Calculations on Sc2PdAu3 (#99) with MACE-MPA-0 (machine-learned potential) yield a mean atomic volume of 19 Å³/atom. With GGA-PBEsol, we obtain for In4N3As (P3m1) (-1.2% uniaxial strain along [0001]) a mean atomic volume of 18 Å³/atom. Calculations on Ge2BiGaSe5 (#8) with r²SCAN yield a mean atomic volume of 28 Å³/atom. Calculations on K2GaH5 (P4/mmm) with PET-MAD-S 1.6+D3(BJ) (machine-learned potential) yield a mean atomic volume of 15 Å³/atom. With AM05, we obtain for Ca2SiO4 (#55) a mean atomic volume of 11 Å³/atom. In the lab, Ca2SiO4 (P21/c) shows a volume of 12.36 Å³/atom (diffraction). Calculations on solid hydrogen peroxide (HO) (external pressure of 2 GPa) with MACE-MPA-0+D3(BJ) (machine-learned potential) yield a mean atomic volume of 8 Å³/atom. Experimentally, HO (P41212) at ambient pressure has a volume of 8.24 Å³/atom (diffraction). Calculations on YNiHgSi2 (I-4m2) with optB86b-vdW yield a mean atomic volume of 17 Å³/atom. Calculations on orthorhombic ZnGeN2 (Pna21) (+0.75% biaxial strain in the (001) plane) with SOGGA11 yield a mean atomic volume of 11 Å³/atom. When unstrained ZnGeN2 (Pna21) is measured, the volume is 11.40 Å³/atom (diffraction). With PET-OMAD-S (machine-learned potential), we obtain for Cu2HgIn2Se3S2 (#8) a mean atomic volume of 23 Å³/atom. With HSE, we obtain for AuHg2BSe4 (I-4) a mean atomic volume of 24 Å³/atom. With HISS, we obtain for FePSe (Pmn21) (remark: doubtful: it relaxed to a cell whose proportions differ from the given one's by over 8%) a mean atomic volume of 15 Å³/atom. With PET-MAD-S 1.6 (machine-learned potential), we obtain for BaCuGe (P63/mmc) a mean atomic volume of 26 Å³/atom.